Calculated properties

hydroxyl topaz (Al2SiO4(OH)2) (Pnma, #62) | revTPSS | average volume per atom 8.2 A^3/atom
NaOsO3 (Pnma, #62) | PBE0 | compression modulus 171 GPa; vs measured: bulk modulus 152 GPa (orthorhombic perovskite, synchrotron XRD compression to 41 GPa)
CrSi (P213) | SCAN | unit-cell parameter a 4.609 angstrom; vs measured: a = 4.607 Å
tetragonal barium molybdate | optB86b-vdW | aggregate shear modulus 25.7 GPa | isotropic Young's modulus 67.9 GPa | isotropic Poisson's ratio 0.322 | elastic constant C11 97.3 GPa | elastic constant C12 56.9 GPa | elastic constant C13 45.3 GPa